Simulation summary

Zr3Ag3Hg2 in Pmm2, external pressure of 8 GPa / PET-MAD-S 1.6 (machine-learned potential) / volume 18.7 Å³ per atom
CuLaMo2O8 in I-4, at 4 GPa / PET-OMAD-S (machine-learned potential) / volume 12.4 Å³ per atom
ordered Sn0.25Ge0.75O2 in P2, +1% [001] uniaxial strain / optB88-vdW / volume 10.3 Å³ per atom
α-LiAlO2 in R-3m, -1.2% biaxial strain in the (0001) plane / PET-MAD-S 1.6 (machine-learned potential) / volume 7.8 Å³ per atom [lab value: unstrained LiAlO2 (P41212): volume = 10.43 Å³/atom (345 K, diffraction)]
Ta2VC3 in P-3m1 / PBEsol / volume 10.3 Å³ per atom
In2GaAs2Sb in P3m1 / PET-MAD-S 1.6 (machine-learned potential) / volume 28.6 Å³ per atom
EuBi3 in P4/mmm, -1.5% isotropic strain within the (001) plane / r2SCAN / volume 30.9 Å³ per atom
Mn3TeO6 in R-3 / PBEsol (remark: not the ground state) / volume 12.0 Å³ per atom [lab value: volume = 12.11 Å³/atom (293 K, diffraction)]
MgZnGe2O6 in R3, +3% isotropic strain within the (0001) plane / SevenNet-0 (machine-learned potential) / volume 10.6 Å³ per atom
HfZr3Si4S4 in I4mm / MACE-MPA-0 (machine-learned potential) / volume 16.7 Å³ per atom
HfTi2W3N6 in P3m1 / PBEsol / volume 10.0 Å³ per atom
ScInS2Se in P2/m / PBEsol / volume 22.5 Å³ per atom
hcp elemental ruthenium in P63/mmc / r2SCAN / volume 13.6 Å³ per atom [lab value: volume = 13.57 Å³/atom (diffraction)]
MnFe in Pm-3m / optB86b-vdW / volume 10.8 Å³ per atom
calcium dichloride in Fm-3m, +2% isotropic strain within the (001) plane / AM05 / volume 25.7 Å³ per atom [lab value: unstrained CaCl2 (Pnnm): volume = 28.09 Å³/atom (diffraction)]
trisodium antimonide in Pmm2, +0.8% [010] uniaxial strain / SevenNet-l3i5 (machine-learned potential) / volume 28.6 Å³ per atom [lab value: unstrained Na3Sb (P63/mmc): volume = 29.48 Å³/atom (diffraction)]